Within r2SCAN, Ta6Fe7 (R-3m) is found to have a unit cell dimension a of 4.883 angstrom, a cell length c of 26.92 angstrom, a theoretical density of 13.23 g/cm3, an average distance from each atom to its closest neighbor of 2.571 angstrom and a minimum interatomic distance of 2.429 angstrom. As measured, Ta6Fe7 (R-3m) has a = 4.911, c = 26.98 Å (Fe7W6 type, X-ray diffraction).
Within PBEsol, the (110) facet of Pb3Se2Te (P2/m) (11.4 Å thick film) is found to have an ionization potential of 4.65 eV.
Within r2SCAN, Li6Ni2Ag (C2/m) is found to have a computed E_g of 0.00 eV.
Within r2SCAN, Fe incorporated on the W sublattice in WRh3 (P6_3/mmc) (sublattice concentration 1/6) is found to have a ΔE_sub of 0.54 eV.
A neutral vacant In site (site 1 of 3) in In3Ga5Se6S2 (P3m1) (48-atom simulation cell, with respect to the elemental phases) was studied in PET-OMat-S+D3(BJ) (machine-learned potential), where its formation enthalpy equals 1.94 eV.
A film with its surfaces parallel to the (100) planes of Pd2Zn5 (t ≈ 13 Å, outermost Zn atoms replaced with Mg) was studied in PBEsol, where its vacuum work function equals 4.04 eV.
A neutral H interstitial in HgCoC4N4S4 (C2) (28-atom cell) was studied in r2SCAN, where its net μ_spin per cell equals 5 Bohr magnetons and its maximum site-projected spin moment equals 2.475 Bohr magnetons.
MgZn3Se3Te (P3m1) was studied in PET-OMAD-S (machine-learned potential), where its incompressibility equals 54 GPa.
Cd incorporated on the In sublattice in Ag5In (R32) (sublattice concentration 1/4) was studied in HSE06, where its N(E) within ~0.4 eV of E_F equals 0.222 states/eV per atom.
Within HSE06, the (010) facet of PtAg3 (C2/m) (8.5 Å thick film) is found to have a vacuum work function of 4.41 eV.
A neutral vacant S site (site 1 of 3) in Pb7S5Se2 (I4/mmm) (28-atom simulation cell, with respect to the elemental phases) was studied in PET-MAD-S 1.6 (machine-learned potential), where its formation enthalpy equals 2.61 eV.
Within rev-vdW-DF2, Ba substituting for Sr in SrMgInAl2 (Imm2) (1 in 9) (remark: doubtful: it includes the strain energy of another functional's geometry) is found to have a ΔE_sub of -0.14 eV.
Within HSE06, TiV2Si6 (C222) (remark: doubtful: it includes the strain energy of another functional's geometry) is found to have an E_f of -0.54 eV atom⁻¹.
Sc7P3 (P63mc) was studied in r2SCAN, where its unit cell dimension a equals 8.970 angstrom and its cell length c equals 5.681 angstrom.
MgHgSe2 (P21/m) was studied in HSE06, where its computed largest gap near E_F equals 1.252 eV and its computed E_LUMO − E_HOMO equals 1.252 eV.
Within HSE12, the (10-10) facet of KCrS2 (P-3m1) (6.2 Å thick film) is found to have a maximum site-projected spin moment of 3.127 Bohr magnetons.
Within PBEsol, the (11-20) facet of SrHOBr (P6_3mc) (4.1 Å thick film) is found to have a CBM depth below vacuum of 1.97 eV.
Cu2MnSiS4 (Pmn2_1) was studied in r2SCAN, where its maximum site-projected spin moment equals 4.320 Bohr magnetons. When it is measured, the ordered moment is 4.1 μB (for Mn, give or take 0.1, at 2 K, by neutron diffraction, on a powder).
BaPtAs2O8 (C2/m) was studied in PBEsol, where its computed largest gap near E_F equals 1.533 eV and its computed E_LUMO − E_HOMO equals 1.533 eV.
Within r2SCAN, Sb substituting for Al in rhombohedral BiAlO3 (R3c) (1 in 8) is found to have a ΔE_sub of 7.85 eV.
Sb incorporated on the Si sublattice (site 1 of 3) in TiCo6Si6 (P-31m) (sublattice concentration 1/18) was studied in HSE06 (remark: doubtful: the cells may be in different spin or electronic states, so their differences needn't come from the stated change), where its spin polarisation near the Fermi level equals -3.60 % and its net μ_spin per cell equals 2.739 Bohr magnetons.
Within LDA, Mn substituting for Mo (8-fold site) in TaMo4 (I4/mmm) (1 in 20) is found to have a N(E) within ~0.4 eV of E_F of 0.625 states/eV per atom, a spin polarisation near the Fermi level of 9.97 %, a net μ_spin per cell of 0.728 Bohr magnetons and a maximum site-projected spin moment of 1.040 Bohr magnetons.
Within TPSS, a neutral vacant S site (4-fold site) in a sheet of Sn2S3 (30-atom host supercell) is found to have a CBM depth below vacuum of 4.60 eV.
Ca3SnGe5P6 (Cm) was studied in LDA (remark: doubtful: it includes the strain energy of another functional's geometry), where its mixing enthalpy with respect to R-3m CaGe2P2 and R-3m CaSn2P2 equals 7.079 meV/atom.